First-principles data

theta-Al2O3(100) slab, 5.8 Å thick film by DFT-PBE → surface energy 0.57 J/m2; vs experiment: Al2O3 (phase not stated): mean surface energy = 0.905 J/m² (polycrystal)
zinc-blende CdSe (F-43m), (110) surface, 6.6 Å film by PBE+D3(BJ) (remark: doubtful: it includes the strain energy of another functional's geometry) → surface energy 0.46 J/m2
GeSb2Te4 (R-3m) by DFT-PBEsol → volume 28.9 Å³/atom
Ge2N2O (Cmc21) by DFT-PBE → density 4.400 g/cm³, mean distance to the nearest neighbour 1.806 Å, lattice constant a 9.435 Å, lattice constant b 5.842 Å, lattice constant c 5.183 Å, mean distance from Ge to its 4 nearest neighbours 1.833 Å; vs experiment: a = 9.312, b = 5.755, c = 5.105 Å (time-of-flight neutron diffraction, on the paper's own axes)
ordered Hf0.75Ti0.25C (Pm-3m), silicon dopant on a carbon site (Si_{C}) (next to 4 Hf and 2 Ti), on 1 of 16 sublattice sites by PET-MAD-S 1.6 (machine-learned potential) → substitution energy 2.72 eV
As3B12BiP6Sb2 (Pm) by PET-OMAD-S (machine-learned potential) → transverse speed of sound in a polycrystal 4.423 km/s, elastic Debye temperature 610.0 K
In2SeS (Pmn21), (100) surface, 4.1 Å film by DFT-PBE → computed band gap 1.14 eV
SnGeSc2Te5 (Cm) by revPBE (remark: doubtful: it includes the strain energy of another functional's geometry) → energy of mixing from Ge2Sc2Te5 and Sn2Sc2Te5 in the Cm structure 2.982 meV/atom
ordered In0.5Ga0.5Te, zinc dopant on a gallium site (Zn_{Ga}) in a sheet, on 1 of 9 sublattice sites by DFT-PBE (remark: doubtful) → net spin moment of the cell 0.500 μB, largest spin moment on one atom 0.036 μB
L12 FeNi3 by DFT-PBEsol → density of states within about 0.2 eV of the Fermi level 0.757 states/eV per atom, spin polarisation near the Fermi level -58.88 %, largest spin moment on one atom 2.828 μB; vs experiment: ordered moment = 2.75 μB (for Fe, neutron diffraction)
AgAu2Pt3 (Amm2) by DFT-PBEsol → lattice constant a 4.762 Å, lattice constant b 2.772 Å, lattice constant c 14.43 Å, density 18.95 g/cm³, mean distance to the nearest neighbour 2.767 Å, mean distance from Pt to its 12 nearest neighbours 2.822 Å
beta-N4Si3(0001) slab (P63/m), 7.3 Å thick film by r2SCAN+D4 → ionization energy 6.02 eV
NbP(110) slab (I41md), 7.0 Å thick film by DFT-PBE (remark: doubtful: it includes the strain energy of another functional's geometry) → surface energy 2.18 J/m2
CNTaTi(11-20) slab (R3m), 7.7 Å thick film by DFT-PBE → work function 3.27 eV
epsilon-FeSi-type NiSi(001) slab, 11.3 Å thick film by DFT-PBEsol (remark: doubtful: it includes the strain energy of another functional's geometry) → surface energy 1.17 J/m2
PtSe4Sn (C2/m), atomically thin sheet, 2-layer stack by rev-vdW-DF2 → mean electron mass 0.49 m_e
ordered Ge0.5Si0.5O2 (Cmmm), neutral missing oxygen atom (V_{O}) (next to 1 Ge and 2 Si), biaxially strained by +2% in the (001) plane (tetragonal {001}), cell of 24 atoms by DFT-PBE → computed widest gap near the Fermi level 3.051 eV, computed gap between filled and empty levels 3.051 eV
KI (Fm-3m), Pb substituting for K, 1 in 16 by PBE+D3(BJ) → net spin moment of the cell 1 μB, largest spin moment on one atom 0.916 μB
B4N3P (P-43m) by MACE-MPA-0+D3(BJ) (machine-learned potential) → energy of formation -0.60 eV/atom
S6Sn2Zr, atomically thin sheet by PBE0@PBE → ionization energy 7.58 eV
alpha-PtTi(001) slab, 14.5 Å thick film by DFT-PBE (remark: doubtful: it includes the strain energy of another functional's geometry) → surface energy 1.92 J/m2
SrGa2 (P6/mmm), K substituting for Sr, 1 in 8 by DFT-PBEsol → lattice constant a 4.314 Å, lattice constant c 4.770 Å, mean distance from the doped site to its 12 nearest neighbours 3.475 Å, change in volume per atom 1.111 %
BaMn2Sb2 (I4/mmm), K substituting for Ba, 1 in 5 by DFT-PBEsol (remark: doubtful) → net spin moment of the cell 0.006 μB, largest spin moment on one atom 3.475 μB
wurtzite MgSe (P63mc), (11-20) surface, 8.4 Å film by DFT-PBE → electron affinity 3.76 eV
AuAlGa (F-43m) by PET-MAD-S 1.6 (machine-learned potential) → lowest optical phonon at the zone centre (negative if imaginary) 149.6 cm⁻¹
As2CoNi(11-20) slab (P-3m1), 5.4 Å thick film by DFT (r2SCAN) → density of states within about 0.2 eV of the Fermi level 0.715 states/eV per atom
Co3Pd(100) slab (Imm2), 5.1 Å thick film by DFT (r2SCAN) (remark: doubtful: it includes the strain energy of another functional's geometry) → surface energy 2.06 J/m2
distorted antiperovskite AsCa3N(001) slab, 10.0 Å thick film by DFT-PBEsol → computed band gap 0.47 eV
CaCH2O3Cl (C2/m), neutral missing chlorine atom (V_{Cl}), 32 atoms/cell by DFT-PBEsol → mean outward shift of the defect site's first shell of neighbours 0.158 Å, largest shift of a host atom 0.262 Å
hcp Cu(10-10) slab, 13.1 Å thick film by DFT-PBEsol → density of states within about 0.2 eV of the Fermi level 0.356 states/eV per atom
Al3Co4Fe (Im-3m) by DFT (LDA) → volume 10.9 Å³/atom
Sc2InAl3N6 (P31m), O substituting for N (next to 3 Al and 1 In), 1 in 18 by DFT-PBEsol (remark: doubtful: the moment doesn't fit the electron count, so bands are partly filled on this k-mesh) → net spin moment of the cell 0.778 μB, largest spin moment on one atom 0.133 μB